Task: estimate the PBE result for neutral interstitial iodine (Iᵢ) in matlockite-type BaFI (space group P4/nmm) (24-atom cell, from the pure elements) (remark: doubtful: it includes the strain energy of another functional's geometry).
Answer: ΔEf 3.79 eV

Q: What does optB86b-vdW give for the (11-20) surface of Ti2Pt2GeSi (space group R3m) (10.4 Å film)?
A: The E_vac − E_CBM is 4.30 eV.

Q: What does PBE give for neutral antisite sulfur on the platinum sublattice (SPt) in a sheet of PtS₂ (36-atom cell)?
A: The E_vac − E_CBM is 4.69 eV.

Q: What does SevenNet-l3i5 (machine-learned potential) give for TaNbW2Mo2 (space group Amm2)?
A: The K0 is 255 GPa.

Task: estimate the HSE06@PBE result for InGaN₂ (space group P3m1).
Answer: theoretical widest gap in the density of states around EF 1.485 eV and theoretical HOMO-LUMO gap 1.485 eV
Experiment gives In0.5Ga0.5N (alloy, wurtzite, P63mc) a band gap of 1.75 eV (film, 295 K, optical absorption).

Q: What does PBE give for the (010) surface plane of Mg₃Cd₂O₅ (space group Immm) (6.7 Å film) (remark: doubtful: it includes the strain energy of another functional's geometry)?
A: The surface energy σ is 0.55 J/m^2.

Task: estimate the PBE result for the (112̄0) surface plane of MgZn₄S₅ (space group R3m) (3.9 Å film).
Answer: E_vac − E_VBM 6.32 eV

Task: estimate the HSE06 result for NaLiCu₂TiSe₄ (space group P4̄2m).
Answer: theoretical bandgap 2.29 eV

Task: estimate the PET-OMAD-S (machine-learned potential) result for KNaY₄Cu₂S₈ (space group Amm2).
Answer: K0 55 GPa

Task: estimate the r2SCAN result for the (010) surface plane of GaAlAsSb (space group Cm) (4.2 Å film) (remark: doubtful: it includes the strain energy of another functional's geometry).
Answer: surface energy σ 0.50 J/m^2

Task: estimate the PBE result for the (112̄0) surface plane of Cd₂SSe (space group R3m) (6.3 Å film).
Answer: E_vac − E_VBM 5.71 eV

Q: What does r2SCAN give for a lead substitutional on vanadium (Pb_V) in TiVO₃ (space group R3c) (12.5% Pb) (remark: not the ground state)?
A: The cell length a is 5.160 Å, the unit-cell parameter c is 13.95 Å, the ⟨dNN⟩ (dopant site, 6-fold coordination) is 2.426 Å and the per-atom volume change ΔV/V0 is 3.213 %.

Q: What does WC give for the (110) surface of rock-salt PbTe (space group Fm-3m) (7.0 Å film) (remark: doubtful: it includes the strain energy of another functional's geometry)?
A: The surface energy σ is 0.52 J/m^2.

Task: estimate the PBEsol result for NbSnS₂ (space group P6₃/mmc).
Answer: electronic density of states near the Fermi level (within about 0.4 eV) 0.342 states/eV per atom

Task: estimate the rev-vdW-DF2 result for FeOCl (space group Pmmn) (remark: not the ground state).
Answer: cell length a 3.256 Å, lattice parameter b 3.726 Å, unit-cell parameter c 7.765 Å, ρ_calc 3.782 g/cc, average nearest-neighbour interatomic distance 2.046 Å and average layer spacing d_avg 7.766 Å
Experimentally, FeOCl (Pmmn) has a = 3.79 Å (on the paper's own axes) and a density of 3.606 g/cm³ (single crystal, X-ray density).

Q: What does PBE give for the (101) surface plane of KFe₂As₂ (space group I4/mmm) (7.2 Å film)?
A: The electron work function is 3.93 eV.

Q: What does PBE give for the (100) surface of Ge (space group I4/mmm) (10.3 Å film, hydrogen-capped)?
A: The E_vac − E_CBM is 3.76 eV.

Q: What does PBEsol give for Ga₂AlP₂As (space group P3m1)?
A: The K0 is 80 GPa.

Q: What does r2SCAN give for the (101) surface of VSb2 (space group I4/mcm) (10.5 Å film)?
A: The electron work function is 4.23 eV.

Q: What does LDA give for NiAl₄ (space group R3̄m)?
A: The electronic density of states near the Fermi level (within about 0.2 eV) is 0.385 states/eV per atom.

Q: What does PBEsol give for a neutral nitrogen interstitial defect (Nᵢ) in FeNiB₂ (space group C2/m) (24-atom cell, from the pure elements)?
A: The ΔEf is 3.68 eV.

Task: estimate the AM05 result for a neutral niobium vacancy defect (VNb) (next to 4 C and 2 N) in Nb₂CN (space group Pmm2) (32-atom cell, from the pure elements) (remark: doubtful: it includes the strain energy of another functional's geometry).
Answer: ΔEf 4.90 eV

Task: estimate the LDA result for TiSnTaS₆ (space group R3).
Answer: electronic density of states near the Fermi level (within about 0.2 eV) 0.201 states/eV per atom

Task: estimate the PBE+D3(BJ) result for an isolated sheet of ZrSnS₂Se₂ (space group Cm) (2 layers).
Answer: average nearest-neighbour interatomic distance 2.595 Å, out-of-plane distance between the outermost atoms 9.235 Å and average layer spacing d_avg 5.985 Å

Q: What does MACE-MPA-0 (machine-learned potential) give for neutral interstitial silver (Agᵢ) in KMo₂AgC₂ (space group P6̄m2) (24-atom cell, from the pure elements)?
A: The ΔEf is 1.99 eV.

Task: estimate the SevenNet-0 (machine-learned potential) result for PbTiO3 (space group I4/mcm).
Answer: cell volume per atom 12.5 Å3/atom
In the lab, PbTiO3 (P4mm) shows a volume of 12.66 Å³/atom (90 K, diffraction).

Q: What does SevenNet-l3i5 (machine-learned potential) give for Mg₂TiGeO₆ (space group R3)?
A: The arithmetic mean of the Voigt and Reuss shear moduli is 79.64 GPa, the VRH Young's modulus is 205.8 GPa, the maximum phonon frequency at Γ (simulation cell) is 676.2 1/cm, the Voigt-Reuss-Hill Poisson ratio ν_VRH is 0.292, the polycrystalline longitudinal elastic wave velocity vl is 7.975 km/s and the transverse acoustic velocity vT in polycrystalline form is 4.323 km/s.

Q: What does PBEsol give for N substituting for O (next to 2 Al, 1 Ga and 1 Zn) in Zn2GaAl3O8 (space group R-3m) (1 in 16)?
A: The substitutional energy is 5.28 eV.

Task: estimate the PBEsol result for the (100) surface of epsilon-Cu3Sn (space group Pmmn) (6.4 Å film).
Answer: electronic density of states near the Fermi level (within about 0.2 eV) 0.364 states/eV per atom

Q: What does PBEsol give for α-CdSO₄?
A: The cell volume per atom is 12.3 Å3/atom.
As measured, it has a volume of 12.12 Å³/atom (diffraction).

Task: estimate the PBE result for hexagonal WO3 (space group P6/mmm).
Answer: theoretical lowest direct bandgap 1.378 eV
As measured, WO3 (P21/c) has a smallest direct gap of 3.5 eV (direct optical gap, photoelectrochemical).

Q: What does PBE give for a neutral Ta-on-Al antisite (next to 8 Al, 3 Nb and 1 Ta) in TaNbAl6 (space group C2/m) (24-atom cell, from the pure elements) (remark: doubtful: it includes the strain energy of another functional's geometry)?
A: The ΔEf is 1.89 eV.